Simulation summary

According to DFT-r2SCAN, Na2MnO3 in C2/m has a heat of formation of -2.01 eV atom⁻¹. According to DFT-r2SCAN, Mg2Ni2H5 in P4/mmm has a heat of formation of -0.21 eV atom⁻¹. At the r2SCAN+U+rVV10 level, MnIn2I8 in C2/c shows a heat of formation of -0.65 eV atom⁻¹. According to DFT-r2SCAN, ScZr3N4 in C2/m has a heat of formation of -2.02 eV atom⁻¹. According to DFT-PBEsol, Ni3Sn4 in C2/m has a heat of formation of -0.28 eV atom⁻¹. In the lab, it shows a formation enthalpy of -177.3 kJ/mol. At the DFT-r2SCAN level, KLaTe2 in R-3m shows a heat of formation of -1.77 eV atom⁻¹. At the DFT-r2SCAN level, CaNiC2 in Amm2 shows a heat of formation of -0.26 eV atom⁻¹. According to DFT-r2SCAN, NaMgF3 in Cmcm has a heat of formation of -3.48 eV atom⁻¹. In experiments on NaMgF3 (Pnma), the formation enthalpy is -1716 kJ/mol (298 K).